Simulation summary

calcium metasilicate (CaSiO$_3$) (space group Pnma, no. 62) was studied in MACE-MPA-0 (machine-learned potential), where its cell volume per atom equals 9 Å³ per atom. When CaSiO3 (P-1) is measured, the volume is 13.23 Å³/atom (diffraction).
Within DFT-r2SCAN, a sheet of Nb2MoReSeS7 (+3% biaxial strain in its plane) is found to have a DOS near E$_F$ (about ±0.2 eV) of 0.203 states/eV per atom, a strain energy of 26.11 meV atom⁻¹ and a mean in-plane stress (σ$_{xx}$ + σ$_{yy}$)/2 (negative in compression) of 4.324 N/m.
the vanadium chromium nitride VCr$_2$N$_3$ (space group R32, no. 155) (constrained to the VW$_2$N$_3$ lattice) was studied in DFT-PBE, where its net magnetic moment μ equals 0.3 μB/atom.
sodium ferrite (NaFeO$_2$) (space group C2/m, no. 12) (biaxial ε$_∥$ = -0.75%, (001) plane) was studied in PET-OMat-S (machine-learned potential), where its cell volume per atom equals 11 Å³ per atom. When unstrained NaFeO2 (Pna21) is measured, the volume is 13.60 Å³/atom (diffraction).